DFT results

cubic perovskite KNbO3, +3% isotropic strain within the (001) plane by mBJ -> calculated bandgap energy 2.0 eV
MgCr2O4 in Fd-3m, -2.4% uniaxial strain along [111], other dimensions held by PET-OMat-S (machine-learned potential) (remark: not the ground state) -> strain energy 5.874 meV per atom, σ_uniaxial (tensile > 0) -7.202 GPa
SnGe in F-43m, at 3 GPa by DFT (PBE) -> total DOS at the Fermi energy 0.025 states/eV per atom
AgBi2 in I4/mmm by PET-MAD-S 1.6 (machine-learned potential) (remark: without LO-TO splitting) -> highest-frequency Γ mode without LO–TO splitting 93 1/cm
ordered Ta1.5Nb0.5O5 in Pm, -1% isotropic strain within the (001) plane by SevenNet-l3i5 (machine-learned potential) -> atomic volume 14 Å³/atom
Ag2CuSn in Pmn21, +0.8% biaxial strain in the (100) plane by DFT (PBEsol) -> electronic DOS in a window of about ±0.2 eV centered on the Fermi energy 0.275 states/eV per atom, strain energy 0.707 meV per atom, mean in-plane normal stress in the tension-positive convention 0.907 GPa
Heusler MnCo2Si in Fm-3m by DFT (PBEsol) -> θD from the mean sound velocity 593.1 K; vs expt.: Debye temperature 520 K (calorimetric, low-temperature specific heat)
ilmenite-type MnSnO3 in R-3, uniaxial strain ∥ [1-100]: +1.5%, transverse dimensions constant by DFT (LDA) -> net magnetic moment μ 0.0 μ_B/atom
Na4Mg2SeS3 in Fmm2 by LAK -> calculated bandgap energy 3.4 eV
Cu2Mn3VO8 in R-3m by DFT (PBEsol) -> E_f -1.6 eV per atom
CaF2-type CoSi2 by DFT (PBE) (remark: without LO-TO splitting) -> highest-frequency Γ mode without LO–TO splitting 332 1/cm
PbSnO2Se in I4mm by DFT (PBEsol) -> unit-cell edge length a 3.720 Å, lattice parameter c 12.63 Å, mass per unit volume 8.298 g cm⁻³, average distance from each atom to its closest neighbor 2.377 Å